{"formula": "K₂SbNbO₆", "sg": "Pm", "xc": "PBEsol", "remark": "doubtful: it relaxed to a cell whose proportions differ from the given one's by over 8%", "static dielectric constant ε0": 30.8}
{"formula": "Cd3HgS4", "sg": "Pm", "xc": "HSE06@PBE", "calculated smallest valence-to-conduction band gap at the same k-point [eV]": 1.663}
{"formula": "cubic BZO", "sg": "Pm-3m", "case": "uniaxial [001] strain of +2.4%", "xc": "PBEsol", "crystal density [g/cm³]": 6.152, "average nearest-neighbor distance ⟨dNN⟩ [Å]": 2.270, "shortest Zr–neighbor distance in the first coordination shell [Å]": 2.085, "largest Zr–ligand distance in the first coordination shell [Å]": 2.146, "mean transverse normal strain [%]": -0.473, "experiment": "unstrained BaZrO3 (cubic perovskite, Pm-3m): density 6.23 g/cm³ (theoretical density)"}
{"formula": "SiSn", "sg": "P-3m1", "xc": "PET-MAD-S 1.6 (machine-learned potential)", "bulk modulus B [GPa]": 55}
{"formula": "HfZrSiGeO₈", "sg": "I-4m2", "case": "uniaxial [110] strain of +3%", "xc": "PBE", "a [Å]": 6.748, "c-axis lattice parameter [Å]": 6.136, "crystal density [g/cm³]": 5.930, "average nearest-neighbor distance ⟨dNN⟩ [Å]": 1.779, "shortest O–neighbor distance in the first coordination shell [Å]": 1.651, "largest O–ligand distance in the first coordination shell [Å]": 1.756}
{"formula": "strontium manganese sulfide SrMnS₃", "sg": "P6₃mc", "xc": "LDA", "net magnetization [μB per atom]": 0.58}
{"formula": "Cu-Ni-Sn compound CuNiSn₂", "sg": "P-3m1", "xc": "SevenNet-0 (machine-learned potential)", "ΔHf [eV/atom]": -0.16}
{"formula": "rutile germanium oxide", "sg": "P4₂/mnm", "xc": "PBE+D3", "Voigt–Reuss–Hill shear modulus [GPa]": 104.8, "E_Hill [GPa]": 264.8, "elastic stiffness coefficient c11 [GPa]": 225.2, "elastic stiffness coefficient c12 [GPa]": 147.9, "elastic stiffness coefficient c13 [GPa]": 133.1, "experiment": "shear modulus 150 GPa (tetragonal, isotropic average), Young's modulus 378 GPa (tetragonal), C11 337.2 GPa (single crystal, ultrasonics), C12 188.2 GPa (rutile structure, 298 K), C13 187.4 GPa (rutile structure, 298 K)"}
{"formula": "lead germanide PbGe", "sg": "P6₃/mmc", "xc": "r²SCAN", "calculated band gap [eV]": 0.00}
{"formula": "WSSe", "case": "ultrathin sheet, both in-plane lattice constants changed by +0.75%", "xc": "PBEsol", "remark": "doubtful", "ionization energy [eV]": 5.85}
{"formula": "GeSiO₄", "sg": "Cmmm", "case": "under 6 GPa", "xc": "GLLB-SC", "direction-averaged hole mass mh (harmonic mean) [mₑ]": 1.287}
{"formula": "AlNO₄", "sg": "P3₁21", "xc": "PBEsol", "calculated smallest valence-to-conduction band gap at the same k-point [eV]": 5.404}
{"formula": "chromium mononitride", "sg": "I4/mmm", "case": "uniaxial [001] strain of -1%", "xc": "PBEsol", "cell volume per atom [Å³/atom]": 8.4, "experiment": "unstrained CrN (Fm-3m): volume 8.92 Å³/atom (diffraction)"}
{"formula": "RuPt2NiSi4", "sg": "Pm", "xc": "r²SCAN", "density of electronic states g(E) within roughly 0.2 eV on either side of the Fermi level [states/eV per atom]": 0.258, "degree of spin polarisation around EF [%]": 6.08, "largest single-site spin moment (m_max) [Bohr magnetons]": 0.328}
{"formula": "yttrium indium aluminum nitride YIn₂AlN₄", "sg": "I-4m2", "xc": "PBEsol", "cell volume per atom [Å³/atom]": 12.1}
{"formula": "In₃GaNAs₃", "sg": "Pm", "xc": "PBE", "crystal density [g/cm³]": 5.593, "average nearest-neighbor distance ⟨dNN⟩ [Å]": 2.350, "a [Å]": 6.729, "length of lattice vector b [Å]": 4.065, "c-axis lattice parameter [Å]": 7.088, "β (conventional cell) [degrees]": 90.46}